Calculated properties

tetragonal NdInOSe2 in No. 129, at 1.5 GPa by hybrid DFT (HSE06) -> highest spin magnetic moment among all atomic sites 2.887 μB
GeCO2Cl in C2/m, on the lattice of PbCO2Cl by DFT-PBEsol (remark: without LO-TO splitting) -> highest Γ-point phonon frequency 1669 cm^-1
rhombohedral barium magnesium germanide (Ba2Mg3Ge) in No. 166 by hybrid DFT (HSE06) -> lowest zone-centre optic mode frequency (negative when imaginary) 46.19 cm^-1
cubic Li-In compound Li3In in No. 225, at 3 GPa by BEEF-vdW (remark: doubtful: the result may have an error that comes from the set-up or the analysis; without LO-TO splitting) -> highest Γ-point phonon frequency 467 cm^-1
orthorhombic Br3F in No. 36, at 6 GPa by DD-r²SCANH -> calculated band gap 2.6 eV
orthorhombic ZnSiO3 in No. 38 by revTPSS -> E_form -2.2 eV/atom [experiment: ZnSiO3 (phase not stated): formation enthalpy = -1260 kJ/mol (298 K)]
tetragonal Al3BN2P2 in No. 115 by sX-LDA -> calculated band gap 0.7 eV
MgZnHg4S5Se in Cm by DFT (r2SCAN) -> reciprocal of the direction-averaged inverse hole effective mass 0.207 m_e, highest Γ-point phonon frequency of the simulation cell 348.6 cm^-1, ΔE_mix vs. Cm MgZn5S5Se and Cm MgHg5S5Se 3.148 meV/atom
hexagonal Lu-Cu-Cd compound LuCuCd in No. 194 by optB88-vdW -> density of electronic states g(E) within roughly 0.2 eV on either side of the Fermi level 0.649 states/eV per atom
ZnZrO3 in Pnma by r²SCAN+D3(BJ)-ATM (remark: without LO-TO splitting) -> highest Γ-point phonon frequency 732 cm^-1
orthorhombic In2AlBAs4 in No. 38, +2.25% biaxial strain in the (001) plane by DFT-PBEsol (remark: without LO-TO splitting) -> highest Γ-point phonon frequency 516 cm^-1
monoclinic rubidium potassium sodium iodide (RbK2NaI4) in No. 10 by QSGW -> calculated band gap 6.7 eV
monoclinic palladium selenide (PdSe2) in No. 14, -2% biaxial strain in the (001) plane by DFT (LDA) -> E_strain 13.35 meV/atom, average in-plane normal stress (+ tensile, − compressive) -1.851 GPa
tetragonal Ti-Zn-Ga compound Ti3Zn2Ga in No. 123 by r²SCAN+SOC -> density of electronic states g(E) within roughly 0.2 eV on either side of the Fermi level 0.898 states/eV per atom
monoclinic Cd2MnI5Cl in No. 8, -3% uniaxial strain along [100] by LDA+U -> magnetic moment per atom 0.6 μB/atom
trigonal strontium lanthanum palladium phosphide (SrLaPd2P2) in No. 164 by hybrid DFT (HSE06) -> calculated band gap 0.0 eV
HfGeTe in P4/nmm by DFT-PBEsol -> unit-cell edge length a 3.837 angstrom, c-axis lattice parameter 8.447 angstrom, density ρ 10.11 g/cc, average nearest-neighbor distance ⟨d_NN⟩ 2.827 angstrom [experiment: a = 3.87, c = 8.5 Å, density = 9.88 g/cm³ (tetragonal, X-ray density)]
rhombohedral scandium cadmium aluminum oxide (ScCd3AlO6) in No. 160, at 16 GPa by evGW@r²SCAN -> calculated direct gap E_g,dir 2.446 eV
chalcopyrite AuInTe2 by AM05 -> atomic volume 33 A^3/atom
tetragonal O in No. 136 by r²SCAN+D3(BJ) (remark: doubtful: two programs disagree under rVV10) -> lowest zone-centre optic mode frequency (negative when imaginary) -39.81 cm^-1
tetragonal Cs5CuO2Te in No. 123 by LAK (remark: doubtful: it includes the strain energy of another functional's geometry) -> E_form -1.2 eV/atom
CaF2-type NiSi2, +1.5% biaxial strain in the (110) plane by MACE-MPA-0 (machine-learned potential) (remark: without LO-TO splitting) -> highest Γ-point phonon frequency 275 cm^-1
monoclinic Cu2MnSiS3Te in No. 8 by DFT-PBEsol (remark: not the ground state) -> lowest zone-centre optic mode frequency (negative when imaginary) 50.93 cm^-1
tetragonal ruthenium aluminum phosphide (Ru2AlP) in No. 123 by vdW-DF2 -> stiffness matrix element C13 90.32 GPa, stiffness matrix element C33 343.2 GPa, stiffness matrix element C44 40.70 GPa, Poisson's ratio (Hill) 0.323, longitudinal sound velocity v_l (polycrystalline) 5.943 km s⁻¹, transverse elastic wave velocity in the polycrystal 3.042 km s⁻¹
tetragonal In4AsPSb2 in No. 82, +2% uniaxial strain along [001], other dimensions held by DFT (r2SCAN) -> average nearest-neighbor distance ⟨d_NN⟩ 2.670 angstrom, shortest bond length from P to its first coordination sphere 2.601 angstrom, longest P bond length in the first coordination shell 2.601 angstrom
trigonal SrZrSeO6 in No. 149, on the lattice of SrZrTeO6 by DFT-PBEsol -> lowest zone-centre optic mode frequency (negative when imaginary) 92.75 cm^-1, mean clamped-ion dielectric constant 3.963, orientationally averaged refractive index in the long-wavelength limit 1.991, optical birefringence (extraordinary minus ordinary) -0.348
orthorhombic Ca-Rh-Ni-Zn compound Ca2RhNiZn in No. 44, at 3 GPa by hybrid DFT (HSE06) -> calculated band gap 0.0 eV
ScZrZn in P4/nmm by DFT-PBEsol -> bulk elastic modulus 85 GPa
Ba3ZnO in Pm-3m by SevenNet-0 (machine-learned potential) -> lowest zone-centre optic mode frequency (negative when imaginary) 27.98 cm^-1
orthorhombic Be4SO3 in No. 38, +2% biaxial strain in the (001) plane by DFT-PBEsol -> static dielectric constant κ 10
HfMoN2 in P312 by hybrid DFT (HSE06) -> density of electronic states g(E) within roughly 0.4 eV on either side of the Fermi level 0.237 states/eV per atom
tetragonal titanium niobium copper silicide (TiNbCu2Si4) in No. 99 by hybrid DFT (HSE06) -> calculated band gap 0.0 eV